Calculated properties

r²SCAN+U run on Ca₂VO₃ (space group P3̄m1) finished: largest atomic magnetic moment = 2.22 μB, volume magnetization μ_0M = 0.00 T, magnetic energy difference ΔE = E_other − E_FM (lowest-energy other order) = -101 meV per magnetic atom
DFT (r2SCAN) run on V₂MnGa (space group Immm) finished: largest atomic magnetic moment = 3.04 μB, volume magnetization μ_0M = 0.00 T, absolute spin polarisation at the Fermi level = 0.00 %
DFT (r2SCAN) run on Gd₃TcO₇ (space group Amm2) (remark: the magnetic order is undecided) finished: largest atomic magnetic moment = 6.88 μB, volume magnetization μ_0M = 0.00 T, magnetic energy difference ΔE = E_other − E_FM (lowest-energy other order) = -7.8 meV per magnetic atom
DFT-PBEsol run on Cr₃AlC₂ MAX phase finished: largest atomic magnetic moment = 0.55 μB, volume magnetization μ_0M = 0.24 T, absolute spin polarisation at the Fermi level = 9 %, magnetic energy difference ΔE = E_other − E_FM (lowest-energy other order) = 10 meV per magnetic atom
DFT (r2SCAN) run on SmMnSi (space group P4/nmm) (remark: 4f moments left out) finished: largest atomic magnetic moment = 3.69 μB, volume magnetization μ_0M = 0.00 T, absolute spin polarisation at the Fermi level = 0.00 %, magnetic energy difference ΔE = E_other − E_FM (lowest-energy other order) = -180 meV per magnetic atom
DFT (r2SCAN) run on Eu₂IrGa₃ (space group P6₃/mmc) (remark: the magnetic order is undecided) finished: largest atomic magnetic moment = 6.78 μB, volume magnetization μ_0M = 0.00 T, absolute spin polarisation at the Fermi level = 0.00 %, magnetic energy difference ΔE = E_other − E_FM (lowest-energy other order) = -2 meV per magnetic atom
DFT (r2SCAN) run on MnZnGe (space group P4/nmm) (remark: the magnetic order is undecided) finished: largest atomic magnetic moment = 3.34 μB, volume magnetization μ_0M = 0.00 T, absolute spin polarisation at the Fermi level = 0.00 %, magnetic energy difference ΔE = E_other − E_FM (lowest-energy other order) = -2 meV per magnetic atom
r²SCAN+U run on Fe₃O₄ (space group Cmcm) finished: largest atomic magnetic moment = 3.89 μB, volume magnetization μ_0M = 0.00 T, magnetic energy difference ΔE = E_other − E_FM (lowest-energy other order) = -106 meV per magnetic atom [measured: Fe3O4 (Fd-3m): ordered moment 3.6 μB (single crystal, for Fe, 298 K, B (octahedral) site, possibly 1.2% Ti, room temperature uncertain); Fe3O4 (spinel, Fd-3m): saturation magnetisation 0.6 T (298 K)]
DFT (r2SCAN) run on MnPd₂As (space group Fm3̄m) finished: largest atomic magnetic moment = 4.18 μB, volume magnetization μ_0M = 0.84 T, absolute spin polarisation at the Fermi level = 5 %, magnetic energy difference ΔE = E_other − E_FM (lowest-energy other order) = 41 meV per magnetic atom
r²SCAN+U run on V₄O₉ (space group Pnma) (remark: the magnetic order is undecided) finished: largest atomic magnetic moment = 0.68 μB, volume magnetization μ_0M = 0.15 T, absolute spin polarisation at the Fermi level = 100 %, magnetic energy difference ΔE = E_other − E_FM (lowest-energy other order) = 3 meV per magnetic atom
DFT (r2SCAN) run on Ta2Cr3B4 (space group C2/m) finished: largest atomic magnetic moment = 1.38 μB, volume magnetization μ_0M = 0.00 T, absolute spin polarisation at the Fermi level = 0.00 %, magnetic energy difference ΔE = E_other − E_FM (lowest-energy other order) = -22 meV per magnetic atom
DFT (r2SCAN) run on Ba₅Hg (space group C2/m) (remark: the magnetic order is undecided) finished: largest atomic magnetic moment = 0.12 μB, volume magnetization μ_0M = 0.00 T, absolute spin polarisation at the Fermi level = 0.00 %
r²SCAN+rVV10 run on MnNb3S6 (space group P6322) finished: largest atomic magnetic moment = 4.07 μB, volume magnetization μ_0M = 0.28 T, absolute spin polarisation at the Fermi level = 60 %, magnetic energy difference ΔE = E_other − E_FM (lowest-energy other order) = 13 meV per magnetic atom
DFT-PBEsol run on LaMnSi₂ (space group Cmcm) (remark: the magnetic order is undecided) finished: largest atomic magnetic moment = 1.76 μB, volume magnetization μ_0M = 0.30 T, absolute spin polarisation at the Fermi level = 15 %, magnetic energy difference ΔE = E_other − E_FM (lowest-energy other order) = 2 meV per magnetic atom [measured: ordered moment 2.07 μB (TbFeSi2 type, for Mn, neutron diffraction), net moment 0.45 μB/atom (extrapolated to infinite field, at 4.2 K, by magnetic measurements, on a polycrystal)]
hybrid DFT (HSE06) run on In₃VO₆ (space group Ia3̄) finished: largest atomic magnetic moment = 1.59 μB, volume magnetization μ_0M = 0.00 T
hybrid DFT (HSE06) run on La₃Mn₂Sb₃O₁₄ (space group R3̄m) finished: largest atomic magnetic moment = 4.29 μB, volume magnetization μ_0M = 0.00 T, magnetic energy difference ΔE = E_other − E_FM (lowest-energy other order) = -1 meV per magnetic atom
DFT (r2SCAN) run on ZrMoO₄ (space group Cmmm) (remark: the magnetic order is undecided) finished: largest atomic magnetic moment = 1.14 μB, volume magnetization μ_0M = 0.32 T, absolute spin polarisation at the Fermi level = 100 %, magnetic energy difference ΔE = E_other − E_FM (lowest-energy other order) = 1 meV per magnetic atom
r²SCAN+rVV10 run on SrFeC (space group P4/nmm) finished: largest atomic magnetic moment = 1.50 μB, volume magnetization μ_0M = 0.00 T, absolute spin polarisation at the Fermi level = 0.00 %, magnetic energy difference ΔE = E_other − E_FM (lowest-energy other order) = -53 meV per magnetic atom
DFT (r2SCAN) run on TaMn₂Pt₉ (space group P4/mmm) finished: largest atomic magnetic moment = 4.07 μB, volume magnetization μ_0M = 0.59 T, absolute spin polarisation at the Fermi level = 0.00 %, magnetic energy difference ΔE = E_other − E_FM (lowest-energy other order) = 8.8 meV per magnetic atom
r²SCAN+rVV10 run on SrPaCl₆ (space group R3̄) (remark: the magnetic order is undecided) finished: largest atomic magnetic moment = 0.93 μB, volume magnetization μ_0M = 0.05 T, magnetic energy difference ΔE = E_other − E_FM (lowest-energy other order) = 0.0 meV per magnetic atom
DFT (r2SCAN) run on RaMn2Sb2 (space group P-3m1) finished: largest atomic magnetic moment = 4.30 μB, volume magnetization μ_0M = 0.00 T, magnetic energy difference ΔE = E_other − E_FM (lowest-energy other order) = -187 meV per magnetic atom
DFT (r2SCAN) run on Ti₅TaCo₄ (space group P4/mmm) (remark: the magnetic order is undecided) finished: largest atomic magnetic moment = 1.41 μB, volume magnetization μ_0M = 0.27 T, absolute spin polarisation at the Fermi level = 31 %, magnetic energy difference ΔE = E_other − E_FM (lowest-energy other order) = 2 meV per magnetic atom
r²SCAN+U run on Li5Cu2Fe5O12 (space group C2) finished: largest atomic magnetic moment = 3.97 μB, volume magnetization μ_0M = 0.00 T, magnetic energy difference ΔE = E_other − E_FM (lowest-energy other order) = -56 meV per magnetic atom
DFT (r2SCAN) run on Hf₅MnRu₄ (space group P4/mmm) (remark: the magnetic order is undecided) finished: largest atomic magnetic moment = 0.22 μB, volume magnetization μ_0M = 0.01 T, absolute spin polarisation at the Fermi level = 32 %, magnetic energy difference ΔE = E_other − E_FM (lowest-energy other order) = -1 meV per magnetic atom